r2SCAN run on NiSi2P3 (Imm2), +1.5% uniaxial strain along [001] finished: a = 3.486 Å, b-axis length = 11.02 Å, lattice parameter c = 5.365 Å, mass density = 3.348 g/cm³, mean nearest-neighbour (NN) spacing = 2.213 Å, shortest Si–neighbor distance in the first coordination shell = 2.253 Å; vs measured: NiSi2P3 (Imm2): a = 3.505, b = 11.071, c = 5.307 Å (X-ray diffraction, on the paper's own axes)
PBEsol run on Co4Pt3 (Imm2) finished: mass density = 15.45 g/cm³, mean nearest-neighbour (NN) spacing = 2.484 Å, a = 2.642 Å, b-axis length = 3.583 Å, lattice parameter c = 18.65 Å, ⟨d_NN⟩ (Co site, 12-fold coordination) = 2.583 Å
PBEsol run on triclinic Ca2IrBiO6 (calcium iridium bismuth oxide) (P-1, No. 2), lattice fixed to that of Sr2IrBiO6 finished: magnetization M = 0.09 μB/atom
PET-MAD-S 1.6 (machine-learned potential) run on RbAg2TlSe2 (C2/m) finished: aggregate shear-wave velocity V_S = 1.532 km s⁻¹, Debye temperature from elastic wave velocities = 167.5 K
r2SCAN+SOC run on Ta3Ru4Zn (R-3m), on the lattice of V3Ru4Zn finished: DOS within ~0.2 eV of E_F = 0.270 states/eV per atom
PBEsol run on monoclinic TiNi5 intermetallic (C2/m, No. 12) finished: heat of formation = -0.30 eV atom⁻¹
PBEsol run on Mo3C2 (Cmcm), on the lattice of Fe3C2 finished: mean nearest-neighbour (NN) spacing = 1.924 Å, ⟨d_NN⟩ (Mo site, 4-fold coordination) = 1.977 Å
PET-OMat-S+D3(BJ) (machine-learned potential) run on tetragonal ordered LaAs0.5Sb0.375P0.125 (I4/mmm, No. 139), uniaxial [001] strain of +1.5% finished: volume = 30.7 Å³ per atom
optB88-vdW run on tetragonal CSe2 (carbon diselenide) (P42/mnm, No. 136) finished: calculated energy gap = 2.10 eV
PBEsol run on trigonal Cu2CrGaO4 (copper chromium gallium oxide) (P-3m1, No. 164), 120° spin spiral finished: calculated energy gap = 0.88 eV; vs measured: CuGa0.5Cr0.5O2 (alloy, rhombohedral delafossite, R-3m): optical gap = 3.2 eV (film, 10 K, UV-Vis transmittance)
MS1 run on hexagonal MgIn2P2 (magnesium indium phosphide) (P63/mmc, No. 194) finished: volume = 22.9 Å³ per atom
r2SCAN run on rhombohedral LaFeO3 (lanthanum iron oxide) (R-3c, No. 167) (remark: doubtful) finished: volume = 12.2 Å³ per atom; vs measured: LaFeO3 (Pnma): volume = 12.10 Å³/atom (50 K, diffraction)
HSE06+D3 run on CTe2 (Pbcn), at 2 GPa finished: a = 6.114 Å, b-axis length = 7.878 Å, lattice parameter c = 7.326 Å, mass density = 5.030 g/cm³, mean nearest-neighbour (NN) spacing = 1.896 Å, average Te-site bond length (first coordination sphere) = 1.896 Å
PBEsol run on tetragonal SiIn (I-4m2, No. 119) finished: DOS within ~0.2 eV of E_F = 0.476 states/eV per atom, Fermi-surface average of v_F = 10.44 10⁵ m/s
PBEsol run on Bi2SbAsS6Se2 (P1), on the lattice of In2SbAsS6Se2 (remark: doubtful) finished: effective mass of electrons = 1.01 m₀
r2SCAN run on tetragonal HfWO4 (hafnium tungsten oxide) (P4/nmm, No. 129), +2% (001) biaxial strain finished: strain perpendicular to the (001) plane = -0.887 %
MS-PBEl run on Fe7InN2 (Fm-3m) finished: magnetization M = 1.62 μB/atom
HSE06 run on Cr2Se2ClI (Pmm2), +3% biaxial strain in the (001) plane finished: calculated energy gap = 0.94 eV
MACE-MPA-0 (machine-learned potential) run on cubic TiIrCuIn intermetallic (F-43m, No. 216), +1.6% (111) biaxial strain finished: strain energy per atom = 6.134 meV/atom, avg. in-plane stress (+ = tension) = 3.854 GPa
PBEsol run on monoclinic Cu2In5 intermetallic (C2/m, No. 12) finished: volume = 21.0 Å³ per atom
GAM run on AuPd2CuSn2 (P3m1), +1% uniaxial strain along [1-100] finished: DOS within ~0.2 eV of E_F = 0.308 states/eV per atom, strain energy per atom = 0.162 meV/atom, uniaxial normal stress (compression negative) = 0.688 GPa
PBEsol run on tetragonal NpPt2Ge2 (neptunium platinum germanide) (I4/mmm, No. 139) (remark: not the ground state) finished: volume = 17.8 Å³ per atom
MACE-MPA-0 (machine-learned potential) run on rhombohedral CuGaTi2O6 (copper gallium titanium oxide) (R3, No. 146) finished: heat of formation = -2.41 eV atom⁻¹
PBEsol run on MnCu4Zn5 (P4/mmm) finished: magnetization M = 0.27 μB/atom